Computed values

formula; space group; system; theory; result; experiment
SnBiSbSe4; R3m; +2% [0001] uniaxial strain; r2SCAN meta-GGA; "unit cell dimension a 4.069 Å; lattice constant c 40.35 Å; mass per unit volume 6.591 g cm⁻³; average nearest-neighbor distance 2.830 Å; shortest bond length from Se to its first coordination sphere 2.788 Å; distance from selenium to the furthest atom in its first coordination sphere 3.577 Å"; -
wurtzite MgTe; P63mc; +1% uniaxial strain along [1-100]; HSE06@PBE; computed smallest valence-to-conduction band gap at the same k-point 3.245 eV; unstrained MgTe (β, wurtzite, P63mc): band gap = 3.49 eV (direct)
CoCuAl; F-43m; -; GGA-PBEsol; "electronic density of states near the Fermi level (within about 0.2 eV) 0.854 states/eV per atom; avg. Fermi velocity v_F 2.992 10⁵ m/s; highest spin magnetic moment among all atomic sites 0.000 μ_B; spin polarization P close to the Fermi level -39.14 %"; -
B1 FeO; -; +1.5% [111] uniaxial strain; r2SCAN meta-GGA; "electronic density of states near the Fermi level (within about 0.2 eV) 0.592 states/eV per atom; avg. Fermi velocity v_F 3.234 10⁵ m/s; spin polarization P close to the Fermi level -99.96 %; highest spin magnetic moment among all atomic sites 3.676 μ_B"; FeO (Fm-3m): ordered moment = 4.03 μB (for Fe, for the composition Fe₀.₉₉O, at 8 K, by neutron diffraction, on a powder)
Hf3Ti3N4; R32; -; r2SCAN meta-GGA; cell volume per atom 13 Å³ per atom; -
ordered Ga0.875In0.125As; Pm; -; MACE-MPA-0 (machine-learned potential); ΔH_f -0.3 eV atom⁻¹; -
W3MoS6Se2; P3m1; +3% [11-20] uniaxial strain; PBE+D3(BJ); computed smallest valence-to-conduction band gap at the same k-point 0.958 eV; -
Ga5AlAs6; P3m1; -; GGA-PBE; electron band mass 0.03 mₑ; -
Ce2RuAlO6; P4/mmm; under an applied pressure of 10 GPa; GGA-PBEsol; "unit cell dimension a 5.317 Å; lattice constant c 3.769 Å; mass per unit volume 7.858 g cm⁻³; average nearest-neighbor distance 2.000 Å; shortest bond length from Ru to its first coordination sphere 1.885 Å; distance from ruthenium to the furthest atom in its first coordination sphere 1.954 Å"; -
ordered PtS1.5Se0.5; P3m1; -; PBE+D3(BJ); ΔH_f -0.4 eV atom⁻¹; -
ordered W0.25Mo0.75Ru3; Pmm2; -2% [001] uniaxial strain; GGA-PBEsol; "electronic density of states near the Fermi level (within about 0.4 eV) 0.940 states/eV per atom; applied uniaxial stress (σ > 0 for tension) -9.266 GPa"; -
TiNbMo2; Imm2; under biaxial strain of +2.4% in the (001) plane; DFT-LDA; electronic density of states near the Fermi level (within about 0.2 eV) 0.947 states/eV per atom; -
LaNi2Sn2; I4/mmm; -; r2SCAN meta-GGA; cell volume per atom 21 Å³ per atom; -
ordered Hf0.5Ti0.5Ir2; F-43m; -; GGA-PBEsol; cell volume per atom 16 Å³ per atom; -
Pd3Ag3Sn2; Pmm2; under biaxial strain of +1% in the (001) plane; MACE-MPA-0 (machine-learned potential); "strain energy per atom 1.216 meV atom⁻¹; average of the two in-plane principal stresses (tension taken as positive) 1.071 GPa"; -
Cu2InGaO4; P-3m1; -; GGA-PBE; "single-crystal elastic constant C33 368.4 GPa; single-crystal elastic constant C44 23.16 GPa; ν_VRH 0.356; longitudinal wave speed c_L in a polycrystal 5.535 km/s; transverse sound velocity v_t of the polycrystalline aggregate 2.620 km/s; Debye temperature (elastic) 374.6 K"; -